DFT results

ScCu$_{3}$O$_{6}$ [No. 164] | r2SCAN meta-GGA | magnetic moment 0.00 μ_B/atom
Al$_{5}$As$_{4}$P [No. 82] | r2SCAN+rVV10 | magnetic moment 0.00 μ_B/atom
WZr [No. 150] | r2SCAN meta-GGA | magnetic moment 0.00 μ_B/atom
SnMgP$_{2}$ [No. 122] | r2SCAN+rVV10 | magnetic moment 0.00 μ_B/atom
niobium diarsenide (NbAs$_{2}$) [No. 12] | r2SCAN meta-GGA | magnetic moment 0.00 μ_B/atom
In$_{3}$Ti$_{9}$O$_{2}$ [No. 12] | r2SCAN meta-GGA | magnetic moment 0.00 μ_B/atom
Ni$_{2}$V$_{4}$C [No. 227] | r2SCAN meta-GGA (remark: the magnetic order is undecided) | magnetic moment 0.00 μ_B/atom
Li2Y2Ge2Mo9O24 [R3m] | r2SCAN meta-GGA | magnetic moment 0.00 μ_B/atom
Mg$_{2}$Si$_{3}$Te$_{6}$S$_{2}$ [No. 42] | r2SCAN+rVV10 | magnetic moment 0.00 μ_B/atom
PdCo [No. 63] | r2SCAN meta-GGA | magnetic moment 1.20 μ_B/atom; vs lab value: PdCo (alloy, Fm-3m): saturation moment per atom = 1.165 μB (magnetic induction)
Ag2Se [C2/m] | r2SCAN meta-GGA | magnetic moment 0.00 μ_B/atom
TiTa$_{2}$O$_{8}$ [No. 22] | r2SCAN meta-GGA | magnetic moment 0.00 μ_B/atom
Mg2MnWN4 [P-1, triclinic] | r2SCAN meta-GGA (remark: the magnetic order is undecided) | magnetic moment 0.25 μ_B/atom
PSe$_{2}$ [No. 4] | r2SCAN+rVV10 | magnetic moment 0.00 μ_B/atom
PdAu2 [Immm] | MS2 | magnetic moment 0.00 μ_B/atom
Cu$_{3}$K$_{2}$O$_{4}$ [No. 12] | r2SCANh | magnetic moment 0.00 μ_B/atom